With DFT-PBEsol, we obtain for cubic Hf3N4 in I-43d a theoretical widest gap near the Fermi level of 1.019 eV and a theoretical gap between filled and empty levels of 1.019 eV. As measured, it has a band gap of 1.8 eV (at an unstated temperature, by x-ray absorption and emission).
With HSEsol, we obtain for a sheet of BiSbSe3 a theoretical widest gap near the Fermi level of 1.076 eV and a theoretical gap between filled and empty levels of 1.076 eV.